Calculated properties

Q: What does GLLB-SC give for orthorhombic MgB2C2 (Pnnm) (at 5 GPa)?
A: The calculated E_gap is 2.29 eV.

Task: estimate the HSE06 result for KAlSbH (R3m) (+2% biaxial strain in the (0001) plane, other dimensions held).
Answer: calculated E_gap 2.39 eV

Q: What does DD-PBE0 give for orthorhombic perovskite LaGaO3 (+3.6% shear strain between [100] and [010])?
A: The calculated E_gap is 5.81 eV.
Experiment gives unstrained LaGaO3 (Pnma) a band gap of 4.4 eV.

Q: What does HSE06 give for tetragonal AgLaSn (I4/mmm)?
A: The calculated E_gap is 0.00 eV.

Q: What does v2-sregTM give for In4Ga2P5As (P3m1)?
A: The calculated E_gap is 0.42 eV.

Task: estimate the PBE0 result for SnHg2ZnTe4 (R3m).
Answer: calculated E_gap 1.37 eV

Task: estimate the HSEsol result for tetragonal LaAg2Al2 (I4/mmm) (at 1.5 GPa).
Answer: calculated E_gap 0.00 eV

Q: What does HSE06 give for Hg3Mg3Se5Te (P3m1)?
A: The calculated E_gap is 0.75 eV.

Q: What does HSE06 give for monoclinic ordered In0.25Ga0.75Sb0.25As0.75 (Pm)?
A: The calculated E_gap is 0.57 eV.

Task: estimate the HSE06 result for VCrPt4 (Pmmm) (-1.5% uniaxial strain along [010]).
Answer: calculated E_gap 0.00 eV

Q: What does PBEsol give for half-Heusler DyPdBi (remark: not the ground state)?
A: The calculated E_gap is 0.00 eV.

Task: estimate the HSE06 result for hexagonal SrSi2 (P63mc) (on the lattice of BaSi2).
Answer: calculated E_gap 0.00 eV
Measurements on unstrained SrSi2 (SrSi2 type, P4332) find a band gap of 0.04 eV (thermal gap from carrier density at 180-300 K, Hall carrier density).